{"compound": "SrSn₂Se₄", "space_group": "Cmc2₁", "method": "PBE", "volume [Å³ per atom]": 28.2, "measured": "SrSn2Se4 (Fdd2): volume 28.99 Å³/atom (293 K, diffraction)"}
{"compound": "HfTaTeI7", "space_group": "P-1", "method": "r2SCAN+D4", "volume [Å³ per atom]": 39.2}
{"compound": "Ba₂XeO₆", "space_group": "Fm3̄m", "method": "PBE", "volume [Å³ per atom]": 16.5}
{"compound": "TlTaS₃", "space_group": "Pnma", "method": "r2SCAN+rVV10", "volume [Å³ per atom]": 23.0, "measured": "volume 22.97 Å³/atom (diffraction)"}
{"compound": "MnZn₂P₂", "space_group": "Fdd2", "method": "r2SCAN+rVV10", "volume [Å³ per atom]": 18.1}
{"compound": "bismuth orthovanadate", "space_group": "P4/nbm", "method": "PBE", "volume [Å³ per atom]": 13.0, "measured": "BiVO4 (Pbcn): volume 13.46 Å³/atom (diffraction)"}
{"compound": "Na₆AgCl₈", "space_group": "Fm3̄m", "method": "r2SCAN", "volume [Å³ per atom]": 23.2}
{"compound": "NaCr₅Te₆Se₂", "space_group": "C2/m", "method": "r2SCAN", "volume [Å³ per atom]": 25.5}
{"compound": "ZnGaBS₄", "space_group": "I4̄", "method": "HSEsol", "volume [Å³ per atom]": 18.3}
{"compound": "Tl₄Pb₃P₄S₁₅", "space_group": "P1", "method": "r2SCAN", "volume [Å³ per atom]": 27.4}
{"compound": "CaZrN₂", "space_group": "R3̄m", "system": "no spin", "method": "r2SCAN", "volume [Å³ per atom]": 13.3}
{"compound": "RuVO₂F₆", "space_group": "Pc", "method": "r2SCAN+U", "volume [Å³ per atom]": 14.4}
{"compound": "Ba2MnTeO6", "space_group": "Fm-3m", "method": "HSE06", "volume [Å³ per atom]": 13.9, "measured": "volume 13.82 Å³/atom (2 K, diffraction)"}
{"compound": "Ag₂NiCl₆", "space_group": "C2/m", "method": "r2SCAN+rVV10", "volume [Å³ per atom]": 22.2}
{"compound": "Na₂MnS₂", "space_group": "Ibam", "method": "PBE", "volume [Å³ per atom]": 21.1}
{"compound": "zirconium disilicide", "space_group": "Pnma", "method": "PBE", "volume [Å³ per atom]": 17.0, "measured": "ZrSi2 (Cmcm): volume 16.79 Å³/atom (diffraction)"}